First-principles data

| Compound | Symmetry | System | experiment | Theory | Remark | Result |
|---|---|---|---|---|---|---|
| Ni2PdGe | P4/mmm | - | - | rVV10 | - | calculated bandgap energy 0.00 eV |
| strontium aluminate | C2 | biaxially strained by +1.5% in the (010) plane, cell otherwise fixed | - | r2SCAN | without LO-TO splitting | maximum zone-center phonon frequency (no LO-TO splitting) 909 1/cm |
| RuIr3 | I4/mmm | - | - | r2SCAN | - | electron-phonon resistivity at 300 K 5.9 micro-ohm cm |
| wurtzite beryllium oxide | P63mc | under uniaxial strain of +1.2% in the [1-100] direction | unstrained BeO (P63mc): volume = 6.90 Å³/atom (diffraction) | SevenNet-0 (machine-learned potential) | - | volume 7.1 A^3/atom |
| CdGa4P4S | R3m | - | - | PBEsol | - | lowest optical-branch frequency at the BZ center (negative for an imaginary mode) 42.69 1/cm; relative permittivity εr (electronic contribution, averaged over directions) 9.841; lattice thermal conductivity at 300 K, averaged over x, y and z 22.15 W/mK; κL perpendicular to c at 300 K 28.41 W/mK; directionally averaged lattice thermal conductivity at 300 K without isotope scattering 23.64 W/mK; n_avg (long-wavelength limit, mean over directions) 3.137 |
| Li3NbTe4 | P-43m | - | - | PBEsol | without LO-TO splitting | maximum zone-center phonon frequency (no LO-TO splitting) 371 1/cm |
| barium disilicide | P6/mmm | under uniaxial strain of -1% in the [11-20] direction | - | AM05 | - | DOS within ~0.2 eV of EF 0.581 states/eV per atom; average band velocity magnitude at EF 5.527 10⁵ m/s; energy difference ΔE with respect to the unstrained lattice 0.291 meV/atom; axial stress under uniaxial loading (tensile positive) -0.495 GPa |
| Ba2La2NaAgS6 | Amm2 | - | - | EV93 | - | harmonic mean of the directional hole effective masses 1.613 m0 |
| Ta2WNi | P4/mmm | - | - | PBEsol | - | K0 238 GPa |
| Ba2AuN | R-3m | - | - | LDA | doubtful: it includes the strain energy of another functional's geometry | formation energy from the elements -0.65 eV per atom |
| HfZrLiZn | P4mm | - | - | PBEsol | - | formation energy from the elements 0.06 eV per atom |
| Y2CN2O2 | P-3m1 | - | - | HSE06+BSE | - | lowest direct exciton binding energy 0.699 eV; n(589 nm) with excitonic effects 2.052 |
| ZrTaV2Ge2 | P4mm | - | - | HSE06 | doubtful: it includes the strain energy of another functional's geometry | formation energy from the elements -0.68 eV per atom |
| MgCd2Hg2Te5 | R3m | +1% equibiaxial strain in (0001) | - | PET-OMat-S+D3(BJ) (machine-learned potential) | - | lowest optical-branch frequency at the BZ center (negative for an imaginary mode) 15.19 1/cm |
| Cd5S3Te2 | I-4m2 | -2.25% uniaxial strain along [001] | - | revPBE0 | - | calculated direct gap Eg,dir 2.157 eV |
| TiTaW2 | F-43m | - | - | HSE06 | - | volume 16.3 A^3/atom |
| MnSF | P3m1 | - | - | r2SCAN | not the ground state; doubtful: it includes the strain energy of another functional's geometry | formation energy from the elements -1.61 eV per atom |
| rutile-type ZrO2 | P42/mnm | +3% biaxial strain in the (001) plane | unstrained ZrO2 (P21/c): volume = 11.74 Å³/atom (diffraction) | rigid-ion Morse (force field) | - | volume 13.3 A^3/atom |
| HfAl5 | Cmmm | under uniaxial strain of +1% in the [001] direction | - | HSE06 | - | DOS within ~0.2 eV of EF 0.444 states/eV per atom; energy difference ΔE with respect to the unstrained lattice 0.749 meV/atom; axial stress under uniaxial loading (tensile positive) 1.099 GPa |
| LiHgBr3 | C2/m | -0.5% equibiaxial strain in (001) | - | CHGNet 0.3.0+D3(BJ) (machine-learned potential) | without LO-TO splitting | maximum zone-center phonon frequency (no LO-TO splitting) 240 1/cm |
| Ba2SrNa | Cmm2 | constrained to the Ba2SrCa lattice | - | rev-vdW-DF2 | - | DOS within ~0.2 eV of EF 1.097 states/eV per atom |
| Na2ThAs2 | P-3m1 | - | - | HSE06 | - | calculated bandgap energy 1.79 eV |
| Fe2Co2Al | R-3m | - | - | r2SCAN | - | unit-cell edge length a 4.009 angstrom; lattice parameter c 12.53 angstrom; ρ_calc 7.330 g/cm3; mean distance to the closest neighbouring atom 2.430 angstrom |
| AgScSe2 | I-42d | - | - | HSE06 | - | calculated direct gap Eg,dir 2.984 eV; harmonic mean of the directional hole effective masses 1.482 m0 |
| Rb2NaIrF6 | Fm-3m | - | - | rev-vdW-DF2 | - | volume 15.6 A^3/atom |
| BaSrScSbO6 | F-43m | - | - | HSE06 | doubtful: it includes the strain energy of another functional's geometry | formation energy referenced to the Fm-3m phases of Ba2ScSbO6 and Sr2ScSbO6 4.664 meV/atom |
| Sb2SO6 | C2/c | -2.25% equibiaxial strain in (010) | - | r2SCAN | without LO-TO splitting | maximum zone-center phonon frequency (no LO-TO splitting) 1171 1/cm |
| Fe3PdO | Pm-3m | on the lattice of Fe3PdN | - | r2SCAN | - | DOS within ~0.2 eV of EF 0.741 states/eV per atom; spin polarization near EF -67.71 %; max. atomic spin moment ms 2.788 Bohr magnetons |
| ZnCd2Se3 | P3m1 | under uniaxial strain of -2% in the [0001] direction | - | Stillinger-Weber (force field) | - | lowest optical-branch frequency at the BZ center (negative for an imaginary mode) 33.35 1/cm |
| Cd2Hg2SeTe3 | Pmm2 | - | - | MS2 | doubtful: it includes the strain energy of another functional's geometry | formation energy from the elements -0.31 eV per atom |
| CaCdSn3O8 | Cm | - | - | HSE06 | - | calculated bandgap energy 3.60 eV |
| HgPbS2 | P-4m2 | - | - | LDA | - | electron effective mass 0.24 m0 |